Calculated properties

compound & space group & case & lab value & functional & remark & result \\
\hline
Cu3 K1 Na2 P2 & R$\bar{3}$m, #166 & Zn dopant on a Cu site, 1 in every 12 substituted & - & r2SCAN meta-GGA & - & lattice constant a 5.276 Å; unit-cell edge length c 19.43 Å; doped-site bond distance d$_{avg}$, averaged over the 2 nearest neighbours 2.285 Å; relative change in volume per atom 0.167 % \\
half-Heusler LiAlSi & - & Ge dopant on a Si site, 1 in every 16 substituted & - & r2SCAN meta-GGA & - & lattice constant a 5.921 Å; doped-site bond distance d$_{avg}$, averaged over the 8 nearest neighbours 2.573 Å; relative change in volume per atom 0.162 % \\
Ag8 La1 Te6 & R$\bar{3}$, #148 & - & - & r2SCAN meta-GGA & - & lattice constant a 7.837 Å; unit-cell edge length c 23.15 Å \\
H6 Pd1 Rb2 & Fm$\bar{3}$m, #225 & Sr dopant on a Rb site, 1 in every 8 substituted & - & r2SCAN meta-GGA & - & lattice constant a 8.353 Å; doped-site bond distance d$_{avg}$, averaged over the 12 nearest neighbours 2.780 Å; relative change in volume per atom -5.957 % \\
Cd1 Sb2 & P$\bar{3}$m1, #164 & P dopant on a Sb site, 1 in every 18 substituted & - & r2SCAN meta-GGA & - & lattice constant a 4.165 Å; unit-cell edge length c 5.540 Å; doped-site bond distance d$_{avg}$, averaged over the 6 nearest neighbours 2.837 Å; relative change in volume per atom -1.770 % \\
ZrWMo2S8 & P-6m2 & - & - & r2SCAN+rVV10 & - & lattice constant a 3.264 Å; unit-cell edge length c 24.81 Å \\
ScZnVO4 & Imma & F substituting for O (next to 2 Sc, 1 V and 1 Zn), 1 in 16 & - & r2SCAN meta-GGA & - & lattice constant a 5.899 Å; b 6.180 Å; unit-cell edge length c 8.651 Å; doped-site bond distance d$_{avg}$, averaged over the 4 nearest neighbours 2.192 Å; relative change in volume per atom 1.188 % \\
Ba1 Ga2 Mg1 Zn1 & I$\bar{4}$m2, #119 & - & - & r2SCAN meta-GGA & - & lattice constant a 4.580 Å; unit-cell edge length c 11.29 Å \\
Mn3 Nb2 Pt1 & R$\bar{3}$m, #166 & Ni dopant on a Pt site, 1 in every 4 substituted & - & r2SCAN meta-GGA & - & lattice constant a 4.721 Å; unit-cell edge length c 12.66 Å; doped-site bond distance d$_{avg}$, averaged over the 12 nearest neighbours 2.607 Å; relative change in volume per atom -1.744 % \\
As1 Ba1 Cu1 S4 & I$\bar{4}$, #82 & Se dopant on a S site, doped with 25% selenium & - & r2SCAN meta-GGA & - & lattice constant a 6.976 Å; unit-cell edge length c 8.060 Å; doped-site bond distance d$_{avg}$, averaged over the 2 nearest neighbours 2.398 Å; relative change in volume per atom 3.538 % \\
C4 Hf3 N1 Zr2 & R$\bar{3}$m, #166 & - & - & r2SCAN meta-GGA & - & lattice constant a 3.288 Å; unit-cell edge length c 40.17 Å \\
CaNiRuGe2 & I-4m2 & Mo substituting for Ru, 1 in 5 & - & r2SCAN meta-GGA & - & lattice constant a 4.044 Å; unit-cell edge length c 10.56 Å; doped-site bond distance d$_{avg}$, averaged over the 4 nearest neighbours 2.460 Å; relative change in volume per atom 0.979 % \\
Au1 Cu1 Ga2 La1 & Cmme, #67 & - & - & r2SCAN meta-GGA & - & lattice constant a 6.166 Å; b 6.215 Å; unit-cell edge length c 10.16 Å \\
Au2 Cu1 Sn1 & R3m, #160 & Zn dopant on an Au site (11-fold site), doped with 12.5% zinc & - & r2SCAN meta-GGA & - & lattice constant a 4.338 Å; unit-cell edge length c 13.79 Å; doped-site bond distance d$_{avg}$, averaged over the 11 nearest neighbours 2.884 Å; relative change in volume per atom -1.030 % \\
C6 Cs2 N6 Os1 Zn1 & Fm$\bar{3}$m, #225 & Rh dopant on an Os site, 1 in every 4 substituted & - & r2SCAN meta-GGA & - & lattice constant a 10.65 Å; doped-site bond distance d$_{avg}$, averaged over the 6 nearest neighbours 2.074 Å; relative change in volume per atom 0.837 % \\
andalusite (Al$_{2}$SiO$_{5}$) & - & In dopant on a Si site, 1 in every 4 substituted & - & HSE06 hybrid DFT & - & lattice constant a 7.821 Å; b 8.210 Å; unit-cell edge length c 5.648 Å; doped-site bond distance d$_{avg}$, averaged over the 4 nearest neighbours 1.984 Å; relative change in volume per atom 6.071 % \\
Bi1 Cd1 Cl6 K1 & P312, #149 & - & - & r2SCAN meta-GGA & - & lattice constant a 6.960 Å; unit-cell edge length c 6.761 Å; density 3.356 g/cm^3; average nearest-neighbor distance ⟨d$_{NN}$⟩ 2.711 Å; min. internuclear distance 2.645 Å \\
Al2 Ru1 & Fddd, #70 & Lu dopant on a Ru site, 1 in every 8 substituted & - & r2SCAN meta-GGA & - & lattice constant a 4.805 Å; b 8.151 Å; unit-cell edge length c 8.864 Å; doped-site bond distance d$_{avg}$, averaged over the 10 nearest neighbours 2.797 Å; relative change in volume per atom 5.249 % \\
Ir1 Nb6 Sn1 & Pm$\bar{3}$, #200 & Ga dopant on a Sn site, 1 in every 4 substituted & - & r2SCAN meta-GGA & - & lattice constant a 5.202 Å; doped-site bond distance d$_{avg}$, averaged over the 12 nearest neighbours 2.878 Å; relative change in volume per atom -0.991 % \\
ordered Hf$_{0.2}$Zr$_{0.8}$Zn & P4/mmm, #123 & - & - & r2SCAN meta-GGA & - & lattice constant a 3.313 Å; unit-cell edge length c 16.58 Å \\
Ba3 Ge4 & Cmmm, #65 & - & a = 11.799, b = 12.21, c = 12.097 Å (diffraction, on the paper's own axes) & GGA-PBEsol & - & lattice constant a 11.66 Å; b 12.12 Å; unit-cell edge length c 12.03 Å \\
Cd2 Se1 Te2 Zn1 & I$\bar{4}$m2, #119 & - & - & r2SCAN meta-GGA & - & lattice constant a 4.426 Å; unit-cell edge length c 18.87 Å \\
Hg2Zn3S4Se & Cm & Sb substituting for S (site 3 of 4), 1 in 20 & - & r2SCAN meta-GGA & - & lattice constant a 13.34 Å; b 3.969 Å; unit-cell edge length c 9.868 Å; doped-site bond distance d$_{avg}$, averaged over the 4 nearest neighbours 2.617 Å; relative change in volume per atom 1.370 % \\
As1 In4 P2 Sb1 & P3m1, #156 & Zn dopant on an In site (next to 3 P and 1 Sb), 1 in every 16 substituted & - & r2SCAN meta-GGA & - & lattice constant a 4.265 Å; unit-cell edge length c 14.27 Å; doped-site bond distance d$_{avg}$, averaged over the 4 nearest neighbours 2.517 Å; relative change in volume per atom -2.025 % \\
Mg2NiAg & P4/mmm & Au substituting for Ag, 1 in 8 & - & r2SCAN meta-GGA & doubtful: the k-mesh, or the interpolation on it, may be too coarse & lattice constant a 3.086 Å; unit-cell edge length c 6.646 Å; doped-site bond distance d$_{avg}$, averaged over the 14 nearest neighbours 2.984 Å \\
Ba1 Ca1 Mg1 & C2/m, #12 & Na dopant on a Ca site, 1 in every 12 substituted & - & r2SCAN meta-GGA & - & lattice constant a 12.21 Å; b 7.092 Å; unit-cell edge length c 7.429 Å; doped-site bond distance d$_{avg}$, averaged over the 12 nearest neighbours 3.863 Å; relative change in volume per atom -0.627 % \\
As1 Bi1 Mg2 O6 & Cmcm, #63 & Cl dopant on an O site (4-fold site), 1 in every 24 substituted & - & r2SCAN meta-GGA & - & lattice constant a 7.993 Å; b 12.35 Å; unit-cell edge length c 5.496 Å; doped-site bond distance d$_{avg}$, averaged over the 4 nearest neighbours 2.605 Å; relative change in volume per atom 3.485 % \\
Ba3SiO5 & I4/mcm & Ag substituting for Si, 1 in 4 & - & r2SCAN meta-GGA & - & lattice constant a 7.284 Å; unit-cell edge length c 11.66 Å; doped-site bond distance d$_{avg}$, averaged over the 4 nearest neighbours 1.995 Å; relative change in volume per atom 2.969 % \\
Cs1 Cu1 S4 & P2$_{1}$2$_{1}$2$_{1}$, #19 & Ag dopant on a Cu site, doped with 12.5% silver & - & HSE06 hybrid DFT & - & lattice constant a 5.344 Å; b 9.109 Å; unit-cell edge length c 13.91 Å; doped-site bond distance d$_{avg}$, averaged over the 4 nearest neighbours 2.556 Å; relative change in volume per atom 1.052 % \\
N2 P1 Sb1 Ti4 & P$\bar{6}$m2, #187 & - & - & r2SCAN meta-GGA & - & lattice constant a 3.201 Å; unit-cell edge length c 12.00 Å \\
Hg2OCl & P-1 & In substituting for Hg (2-fold site), 1 in 16 & - & r2SCAN meta-GGA & - & lattice constant a 6.048 Å; b 6.785 Å; unit-cell edge length c 9.609 Å; doped-site bond distance d$_{avg}$, averaged over the 2 nearest neighbours 2.044 Å; relative change in volume per atom 1.109 % \\
Cr3Si-type Nb$_{3}$Al & - & Bi dopant on a Nb site, 1 in every 24 substituted & - & r2SCAN meta-GGA & - & lattice constant a 5.212 Å; doped-site bond distance d$_{avg}$, averaged over the 14 nearest neighbours 3.122 Å; relative change in volume per atom 1.699 % \\